PBE run on Gd2ScAlO6 (P4/mmm) finished: average volume per atom = 11.8 A^3/atom
PET-MAD-S 1.6 (machine-learned potential) run on Y2InAs3 (P-6m2) finished: average volume per atom = 24.7 A^3/atom
PBEsol run on GaAlPSb (Pmm2) finished: average volume per atom = 24.3 A^3/atom
r2SCAN run on PtCu4 (R-3m), +0.5% biaxial strain in the (0001) plane finished: average volume per atom = 12.6 A^3/atom
PBE run on AlB2-type tantalum diboride finished: average volume per atom = 9.2 A^3/atom [experimental value: volume 8.93 Å³/atom (diffraction)]
EAM (force field) run on Co3Pt2Ni3 (P4mm) finished: average volume per atom = 11.6 A^3/atom
r2SCAN+rVV10 run on Mo3VSe4Te4 (Cm), -0.5% uniaxial strain along [100] finished: average volume per atom = 23.0 A^3/atom
PBEsol run on CuAuO2 (R-3m), at 2 GPa (remark: doubtful) finished: average volume per atom = 11.5 A^3/atom
PBE+D3(BJ) run on NbWS4 (P-3m1) finished: average volume per atom = 18.0 A^3/atom
PBEsol run on tetrairon mononitride (Pm-3m), nonmagnetic calculation finished: average volume per atom = 9.5 A^3/atom [experimental value: Fe4N (P-43m): volume 10.89 Å³/atom (diffraction)]
PBE run on InGa3As2Sb2 (Amm2), +3% biaxial strain in the (010) plane finished: average volume per atom = 29.6 A^3/atom
PBE run on In2GaNAs2 (Imm2) finished: average volume per atom = 22.4 A^3/atom
SevenNet-l3i5+D3(BJ) (machine-learned potential) run on CdSnO2 (Pmm2) finished: average volume per atom = 15.8 A^3/atom
PET-OMat-S+D3(BJ) (machine-learned potential) run on stannite copper cadmium tin sulphide (I-42m) finished: average volume per atom = 20.8 A^3/atom
CHGNet 0.3.0+D3(BJ) (machine-learned potential) run on cubic barium metastannate (Pm-3m), ε_[001] = -0.5%, uniaxial finished: average volume per atom = 14.4 A^3/atom [experimental value: unstrained BaSnO3 (Pm-3m): volume 13.87 Å³/atom (diffraction)]
PBEsol run on cubic perovskite BaMoO3 (Pm-3m), biaxial ε∥ = +2%, (110) plane finished: average volume per atom = 13.2 A^3/atom
MACE-MPA-0 (machine-learned potential) run on Mn3SO6 (R3) finished: average volume per atom = 10.6 A^3/atom
PBEsol run on V2HfSi (Fm-3m) (remark: doubtful) finished: average volume per atom = 14.4 A^3/atom
PBE run on Mg3Zn2O5 (I4/mmm) finished: average volume per atom = 9.8 A^3/atom
rigid-ion Morse (force field) run on SnSi3O8 (P3), -3% biaxial strain in the (0001) plane finished: average volume per atom = 17.6 A^3/atom
PBE run on Sm2PrMn2Sn2 (Cmcm) finished: average volume per atom = 25.7 A^3/atom
PBEsol run on rock-salt GeS (Fm-3m), at 5 GPa finished: average volume per atom = 17.8 A^3/atom [experimental value: GeS (Pnma) at ambient pressure: volume 20.48 Å³/atom (diffraction)]
PET-MAD-S 1.6 (machine-learned potential) run on Ta2NbC3 (P-6m2) finished: average volume per atom = 13.0 A^3/atom
PET-MAD-S 1.6 (machine-learned potential) run on Na2Ni2CS (P4mm), biaxial ε∥ = +2%, (001) plane (remark: doubtful: it relaxed to a cell whose proportions differ from the given one's by over 8%) finished: average volume per atom = 18.3 A^3/atom